- LaGa6Si (P4/mmm): PBEsol volume 19.3 Å³ per atom
- fluorite-type silicon(IV) oxide (Fm-3m, no. 225): PBEsol+D3 volume 7.9 Å³ per atom [experiment: SiO2 (P3221): volume 12.55 Å³/atom (diffraction)]
- ordered Ge0.25Si0.75 (R-3, no. 148): PBEsol volume 18.6 Å³ per atom
- Al4N2PAs (Cm): PBEsol volume 15.4 Å³ per atom
- In2B3AsBi4 (R3m, no. 160): HSE12s volume 24.4 Å³ per atom
- intermetallic YSc2 (R-3m, no. 166): MACE-MPA-0 (machine-learned potential) volume 27.2 Å³ per atom
- gold aluminum sulfide (AuAlS2) (P2/c, no. 13): WC volume 18.6 Å³ per atom
- intermetallic NiAu3 (I4/mmm, no. 139): HSE06 volume 15.8 Å³ per atom